First-principles data

hexagonal zinc sulfide (ZnS) [P6₃/mmc]
functional: r2SCAN meta-GGA
calculated E_gap: 0.82 eV
observed: ZnS (sphalerite, F-43m): band gap = 3.8 eV (p-type)

vacancy-ordered double perovskite cesium hexabromostannate, at the lattice parameters of Cs₂SnCl₆
functional: PW91
calculated E_gap: 1.12 eV

monoclinic Ir₃Co₅Si₈ [Cm]
functional: optB88-vdW
calculated E_gap: 0.00 eV

Hf₂TiSe₆, two-dimensional crystal, +2% in-plane uniaxial strain perpendicular to the shortest lattice vector
functional: DFT (PBEsol)
calculated E_gap: 0.00 eV

tetragonal ordered GaP₀.₅Sb₀.₅ [P4̄m2]
functional: GW (G₀W₀@PBE)
calculated E_gap: 0.61 eV

MgS [P63mc]
functional: DFT (PBEsol)
calculated E_gap: 3.31 eV

marcasite-type ruthenium diantimonide, (100)-plane biaxial strain: -1.5%
functional: PBE+D2
calculated E_gap: 0.00 eV
observed: unstrained RuSb2 (Pnnm): band gap = 0.33 eV (electrical transport)

Rb2KNbO8 [I-42m]
functional: HSE06@PBE
calculated E_gap: 5.18 eV

rhombohedral ZnNiFe₄O₈ [R3m]
functional: DFT (PBEsol)
remark: doubtful
calculated E_gap: 0.00 eV
observed: Ni0.5Zn0.5Fe2O4 (alloy, Fd-3m): optical gap = 1.98 eV (ceramic, direct, sintered at 900 C)

monoclinic Al₂PCl₂Br [P2/m]
functional: HSEsol
calculated E_gap: 2.68 eV

trigonal Ti₃O [P312]
functional: DFT (PBEsol)
calculated E_gap: 0.00 eV

orthorhombic TaNb₂CN₂ [Immm], (001)-plane biaxial strain: +3%
functional: DFT (PBE)
calculated E_gap: 0.00 eV

orthorhombic ZnSnO₂ [Pmm2]
functional: DFT-LDA
calculated E_gap: 1.29 eV

CdSeMoO₆, two-dimensional crystal, under an in-plane biaxial strain of -3%
functional: WC
calculated E_gap: 2.93 eV

monoclinic ordered Cd₀.₅Zn₀.₅WO₄ [P2], under biaxial strain of -3% in the (001) plane, other dimensions fixed
functional: PBE0@PBE
calculated E_gap: 5.38 eV

monoclinic HfGeSi₄N₈ [Pm], +0.75% strain applied along the [010] axis
functional: RPBE
calculated E_gap: 2.79 eV

orthorhombic ordered GeSe₀.₅S₀.₅ [Pmc2₁], (001)-plane biaxial strain: +1.2%
functional: HSE06@PBE
calculated E_gap: 1.68 eV
observed: unstrained GeSe0.5S0.5 (alloy, Pnma): band gap = 1.38 eV (polarised absorption and photoreflectance)

InAlO3 [R3c]
functional: HSE06@PBE
calculated E_gap: 4.03 eV

ordered Mo₀.₅W₀.₅Te₂, two-dimensional crystal
functional: r2SCAN meta-GGA
calculated E_gap: 1.30 eV

monoclinic IrPtNi₂Si₄ [Pm], +1% strain applied along the [001] axis
functional: LAK
calculated E_gap: 0.00 eV

MnCo6 [Cmcm]
functional: DFT (PBE)
remark: doubtful
calculated E_gap: 0.00 eV

cubic calcium titanate [Pm3̄m], at a pressure of 1.5 GPa
functional: r2SCANh
calculated E_gap: 3.19 eV
observed: CaTiO3 (orthorhombic, Pnma) at ambient pressure: band gap = 3.6 eV

monoclinic SnSSe [Cc]
functional: PBE0
calculated E_gap: 3.20 eV
observed: SnSSe (alloy, P-3m1): band gap = 1.59 eV (nanostructure, diffuse reflectance)

orthorhombic Ru₃Pt [Pmm2]
functional: r2SCAN+rVV10
calculated E_gap: 0.00 eV

tetragonal Sr₂PbTiO₆ [P4mm], +4.5% shear, axes [110] and [001]
functional: GW (G₀W₀@PBE)
calculated E_gap: 1.32 eV

tetragonal BaTiO3 [P4mm], -2% biaxial strain in the (001) plane
functional: GW (G₀W₀@PBE)
calculated E_gap: 3.56 eV
observed: unstrained BaTiO3 (tetragonal, P4mm): band gap = 3.3 eV

beta-HGaO₂, (001)-plane biaxial strain: -1%
functional: HSE06@PBE
calculated E_gap: 5.29 eV
observed: HGaO2 (Pnma): band gap = 5.27 eV (film)

α-sodium disulfide, (0001)-plane biaxial strain: -1%
functional: GLLB-SC
calculated E_gap: 2.13 eV

monoclinic aluminum niobate, (100)-plane biaxial strain: +4.5%
functional: DFT-LDA
calculated E_gap: 3.17 eV

tetragonal KMgYN₂ [P4̄m2]
functional: TPSS
calculated E_gap: 1.11 eV

cubic Laves phase CaPd₂, at a pressure of 12 GPa
functional: revTPSS
calculated E_gap: 0.00 eV

2H-zinc selenide, +1% strain applied along the [0001] axis
functional: GW (G₀W₀@PBE)
calculated E_gap: 2.38 eV
observed: unstrained ZnSe (wurtzite, P63mc): band gap = 2.8 eV (300 K, direct)